Task: estimate the r2SCAN result for Be1 Ni6 Si2 (P6̄2m) (no spin).
Answer: shear modulus 83 GPa and elastic modulus (E) 221 GPa

Q: What does r2SCAN give for Lu2 O6 Te1 (P2/c)?
A: The magnetic moment per atom is 0.00 μB/atom.

Task: estimate the DD-r2SCANH with spin-orbit coupling result for sphalerite-type CdTe.
Answer: calculated energy band gap 1.64 eV
When it is measured, the band gap is 1.45 eV (bulk).

Q: What does r2SCAN+rVV10 give for Br1 Gd1 O4 W1 (P1̄) (remark: the magnetic order is undecided)?
A: The maximum local magnetic moment is 6.87 μ_B, the volume magnetization μ_0M is 0.00 T and the energy of the lowest non-ferromagnetic order relative to the ferromagnetic state is 0.0 meV per magnetic atom.

Q: What does r2SCAN give for BaLa2S4 (I-42d)?
A: The shear modulus is 32 GPa and the elastic modulus (E) is 81 GPa.

Q: What does r2SCAN+rVV10 give for Co2 O6 Sb1 Tl1 (R3̄) (no spin)?
A: The V/N is 14.5 Å3/atom.

Q: What does r2SCAN+rVV10 give for Au1 Ba2 N1 (Fd3̄m)?
A: The bulk elastic modulus is 46 GPa.

Q: What does r2SCAN give for Mn1 Si1 Sr1 (P4/nmm)?
A: The maximum local magnetic moment is 3.89 μ_B, the volume magnetization μ_0M is 0.00 T, the magnitude of the spin polarization at the Fermi level is 0.0 % and the energy of the lowest non-ferromagnetic order relative to the ferromagnetic state is -278 meV per magnetic atom.

Task: estimate the PBE result for O'3-NaNiO2 (C2/m).
Answer: V/N 10.2 Å3/atom
In the lab, NaNiO2 (C2/m) shows a volume of 9.98 Å³/atom (diffraction).

Q: What does r2SCAN give for quadruple perovskite SrCu₃Sn₄O₁₂?
A: The crystallographic density D_x is 6.89 g/cm^3, the E_compound − E_competing phases is 21 meV per atom and the crystal binding energy relative to isolated atoms is 4.70 eV atom⁻¹.

Q: What does r2SCAN give for Mn2 Na4 Pb5 Te9 (I4/mmm)?
A: The crystallographic density D_x is 6.23 g/cm^3, the E_compound − E_competing phases is 37 meV per atom and the crystal binding energy relative to isolated atoms is 2.96 eV atom⁻¹.

Q: What does a test of r2SCAN's magnetic order (no splitting calculated) give for Cu1 Ga1 Mn1 O4 (C2/c)?
A: The average altermagnetic spin splitting (HSE06) is 0.000 eV.